Benchmark for MnRhCoGe (F-43m)

Net moment: experiment: 1.225 μB (saturation moment per atom, LiMgPdSn-type (Y-type) cubic Heusler, 5 K, vibrating sample magnetometry up to 50 kOe) | calculated: DFT (r2SCAN) 1.263 μB/atom; r2SCAN-L 1.252 μB/atom; PBEsol+SOC 1.252 μB/atom; DFT (PBE) 1.25 μB/atom; hybrid DFT (HSE06) 1.294 μB/atom; AM05 1.246 μB/atom; r2SCAN+SOC 1.263 μB/atom; DFT (PBEsol) 1.25 μB/atom; DFT-LDA 1.237 μB/atom; v2-sregTM 1.25 μB/atom
Lattice constant a: experiment: 5.89 Å (LiMgPdSn-type (Y-type) cubic Heusler, 300 K, powder XRD) | calculated: DFT (r2SCAN) 5.894 Å; DFT (PBEsol) 5.847 Å